Formula  Symmetry  Case  Method  Remark  Result  lab value
tetragonal ZrMn4Si2(110) surface  No. 136  -  r2SCAN  -  surface energy 1.99 J/m²  -
triclinic ZnNi3B4O10  No. 1  -  r²SCAN+U  -  shear modulus 58 GPa; Young's modulus 153 GPa  -
monoclinic Sc2TaC2  No. 15  -  r2SCAN  -  energy of formation -0.72 eV per atom  -
trigonal Ga2Sb2Te5  No. 164  -  r²SCAN+rVV10  -  net moment 0.00 μB per atom  -
YSc3S6  R-3  -  a fit to the RPA's screening (on r²SCAN's bands)  -  inverse range of the screening 1.27 Å⁻¹  -
monoclinic Sr4Nb2O9  No. 14  -  HSE06  -  calculated band gap 4.85 eV  -
cubic HfZrFe4(311) surface  No. 216  -  r2SCAN  -  surface energy 2.48 J/m²  -
O-phase Ti2NbAl  -  -  r2SCAN  -  volume 16.8 Å³ per atom  -
CuZn2AlS4  I-4  -  HSE06  -  energy of formation -0.97 eV per atom  -
Ca2Ni3O8  C2/m  -  r²SCAN, quasi-harmonic to first order  -  mean linear thermal expansion at 300 K by r2SCAN 6.17 10⁻⁶/K; mean linear thermal expansion from 300 to 1000 K by r2SCAN 7.9 10⁻⁶/K; mean Grüneisen parameter at 300 K by r2SCAN 0.98; thermal pressure coefficient at 300 K by r2SCAN 2.62 MPa/K  -
monoclinic CaFeTeO6  No. 5  -  r²SCAN+U  the magnetic order is undecided  largest atomic moment 3.39 μB; magnetisation 0.41 T; lead of parallel spins over the best other order 0.0 meV per magnetic atom  -
monoclinic ZrFe3Si2(401) surface  No. 12  -  r2SCAN  -  surface energy 2.00 J/m²  -
rhombohedral perovskite LaAlO3  -  -  r2SCAN  without LO-TO splitting  top optical phonon 767 cm⁻¹  -
rhombohedral PbS2  No. 166  -  r²SCAN+rVV10  -  density 6.21 g/cm³; energy above competing phases 357 meV/atom; cohesive energy 3.18 eV/atom  -
orthorhombic Sr2BiO4  No. 55  -  r²SCAN, for the best-conducting or the mean polarisation  -  photon energy at which transitions between bands give an ε2 of 1 for the best-conducting or the mean polarisation 2.27 eV; energy of the lowest plasmon for the best-conducting or the mean polarisation 1.12 eV  -
Y4C2F  Imma  -  HSE06  -  calculated band gap 0.00 eV  -
MgZn2Te3  Cc  (33-1) surface  r²SCAN+rVV10  -  surface energy 0.44 J/m²  -
tetragonal Zn2SiTe4  No. 121  -  HSE06 with spin-orbit coupling  -  inversion energy by HSE06 (negative if inverted) 2.05 eV; band gap by HSE06 with spin-orbit coupling 1.53 eV; topological band gap by HSE06 0.00 eV  -
orthorhombic CaPtZn2  No. 63  -  r2SCAN  -  calculated band gap 0.00 eV  -
tetragonal MgFe4  No. 87  -  r2SCAN  -  bulk modulus 115 GPa  -
orthorhombic NaGdTi2O6  No. 26  -  HSE06, on the structure from r²SCAN+U  -  electronic permittivity 4.93  -
monoclinic Zn2Pd3O8  No. 12  -  r²SCAN+U  -  density 6.57 g/cm³; energy above competing phases 17 meV/atom  -
monoclinic Al4GeO8  No. 12  -  HSE06  -  calculated band gap 5.99 eV  -
orthorhombic Sr2Au5Zn5  No. 47  -  Meep, on r²SCAN  -  wire-grid extinction ratio at 248 nm 19.3 dB; wire-grid transmittance at 248 nm 42 %  -
monoclinic Cu2ZnSiTe2Se2  No. 5  -  HSE06  -  net moment 0.00 μB per atom  -
tetragonal Ga2SiTe(101) surface  No. 122  -  r²SCAN+rVV10  -  surface energy 0.84 J/m²  -
orthorhombic BaIn2  No. 74  spin-orbit: if heavy  r2SCAN  -  logarithmic mean energy of the phonons that couple in r2SCAN, with any correction for spin-orbit coupling 9.4 meV; product of λ and the phonons' mean square energy in r2SCAN, with any correction for spin-orbit coupling 21 meV²; depairing current density without defects 0.00 MA/cm²  -
triclinic Ca2V2O7  No. 2  -  HSE06  -  calculated band gap 4.55 eV  band gap = 2.67 eV (powder, UV-visible absorption edge)
orthorhombic Bi2GeO5  No. 36  -  r²SCAN+rVV10  -  density 8.26 g/cm³; energy above competing phases -1 meV/atom; cohesive energy 4.52 eV/atom  -
alpha-Al2O3  R-3c  -  Boltzmann equation in r²SCAN  -  ratio of the best direction's lattice thermal conductivity to the worst's at 300 K by the Boltzmann equation in r2SCAN 1.10; lattice thermal conductivity in its worst direction at 300 K by the Boltzmann equation in r2SCAN 34.67 W/(m K); mean width of the phonons, as a share of their frequency, in r2SCAN at 300 K 0.7 %; mean lattice thermal conductivity at 300 K by the Boltzmann equation in r2SCAN 35.85 W/(m K)  thermal conductivity = 0.29 W/(cm K) (ceramic, sintered)
orthorhombic BiCd2O2(AsO4)  No. 36  -  r2SCAN  -  shear modulus 27 GPa; Young's modulus 71 GPa  -
orthorhombic ScIrSb  No. 62  -  Meep, on r²SCAN  -  wire-grid extinction ratio at 365 nm 31.6 dB; wire-grid transmittance at 365 nm 65 %  -